First-principles data

Crystal	Space group	Case	Theory	Remark	V/N [Å3/atom]	experiment
PbCd2SeTe2	Cm	+1.5% uniaxial strain along [010]	GGA-PBEsol	-	35	-
ordered Mg0.5Hg0.5S	P3m1, no. 156	-	LDA+SOC	-	23	-
LaAu5	P6/mmm, no. 191	-	HSE	-	21	-
In2Al2N3As	Pmm2, no. 25	-	TM	-	15	-
MgZnCd5Te7	Cm	at 4 GPa	r²SCAN	-	31	-
BaSrAgAuO4	P-1	-	HSE	-	17	-
Na3In2GaO6	P-31m, no. 162	-1% uniaxial strain along [0001]	r²SCAN	-	12	-
BaCaSiBi	Pmmm, no. 47	-	r²SCAN	-	31	-
Ti2Pd3	C2/m, no. 12	-	GGA-PBEsol	-	15	Ti2Pd3 (Cmcm): volume = 15.33 Å³/atom (diffraction)
Sc2CoIn	Cmmm	-	r²SCAN	doubtful: it relaxed to a cell whose proportions differ from the given one's by over 8%	19	-
SrSnS3	Pnma	-	vdW-DF2	-	26	-
Al2Ga3N4P	Imm2, no. 44	-	HSE	-	13	-